Computed values

[r²SCAN] Hf2ScKO6 (Amm2, orthorhombic): calculated band gap = 4.00 eV
[GW (G₀W₀@PBEsol)] ε-iron monosilicide (P2_13, cubic), (001) in-plane biaxial strain of +1.6%, no out-of-plane cell relaxation: calculated band gap = 0.22 eV [observed: unstrained FeSi (B20, P213): band gap 0.06 eV (approximate value)]
[rSCAN] cesium aluminum hydride (I-4m2, tetragonal), lattice fixed to that of RbAlH4: calculated band gap = 4.63 eV
[PBE0@PBE] ordered InTe0.5Se0.5 (R3m, rhombohedral), -3% (0001) biaxial strain: calculated band gap = 1.61 eV
[GGA-PBE] cesium calcium bromide (P6_3/mmc, hexagonal): calculated band gap = 4.28 eV
[HSE] lanthanum dititanate pyrochlore, uniaxially strained by +1.5% along [110]: calculated band gap = 4.26 eV [observed: unstrained La2Ti2O7 (P21): optical gap 4.0 eV]
[GGA-PBE] ordered Sn0.75Ge0.25O2 (Pmmm, orthorhombic), under +0.75% shear between [001] and [010]: calculated band gap = 0.45 eV
[GGA-PBE] NaNCO (R3m, rhombohedral), uniaxially strained by +0.8% along [0001]: calculated band gap = 4.43 eV
[PBE0@PBE] rutile germanium dioxide (P4_2/mnm, tetragonal), uniaxially strained by -3.6% along [001]: calculated band gap = 4.61 eV [observed: unstrained GeO2 (rutile, P42/mnm): optical gap 5.35 eV (direct-allowed transition)]
[PW91] PbSnGe2Si16 (Pm, monoclinic): calculated band gap = 0.00 eV
[B3LYP] B1 magnesium oxide, +3% uniaxial deformation along [111], cell otherwise fixed: calculated band gap = 6.28 eV [observed: unstrained MgO (Fm-3m): band gap 7.7 eV (direct, optical)]
[GGA-PBEsol] InAl6N7 (R-3m, rhombohedral): calculated band gap = 2.95 eV
[GGA-PBEsol] Zn3SiS (P3m1, trigonal): calculated band gap = 0.00 eV
[HSE06@PBE] In3AlP4 (Amm2): calculated band gap = 1.63 eV [observed: In3AlP4 (alloy, P63mc): band gap 2.05 eV (nanostructure, 300 K, cathodoluminescence)]
[HSE03] Ga4Se3Te3 (C2/m): calculated band gap = 0.00 eV
[GGA-PBEsol] ordered Mn2Ga0.5Al0.5B2 (C2/m, monoclinic), +1% (010) biaxial strain: calculated band gap = 0.00 eV
[GGA-PBEsol] ordered In0.5Ga0.5Sb (Pmmn, orthorhombic), under 8 GPa: calculated band gap = 0.00 eV [observed: In0.5Ga0.5Sb (alloy, F-43m) at ambient pressure: band gap 0.43 eV]
[GGA-PBEsol] ordered Sn0.25Ge0.75 (R3m, rhombohedral), +2% (11-20) biaxial strain: calculated band gap = 0.00 eV
[LDA] osbornite (titanium nitride), (110) in-plane biaxial strain of +3%, no out-of-plane cell relaxation: calculated band gap = 0.00 eV [observed: unstrained TiN (rock-salt (B1), Fm-3m): band gap 0 eV (a metal, no gap)]
[GGA-PBE] tin dioxide (P3_221, trigonal) (remark: doubtful): calculated band gap = 1.84 eV [observed: SnO2 (phase not stated): band gap 3.5 eV (before swift heavy ion irradiation)]
[GGA-PBEsol] ZrHfSe4 (P-4m2): calculated band gap = 0.17 eV
[rev-vdW-DF2] ordered PtS1.25Se0.75 (Cm, monoclinic), under 4 GPa: calculated band gap = 0.00 eV
[GW (G₀W₀@PBEsol)] ordered Hf0.25Zr0.75O2 (I-42m, tetragonal): calculated band gap = 5.80 eV
[HSE06@PBE] Te2MoO9 (Cmmm, orthorhombic): calculated band gap = 1.72 eV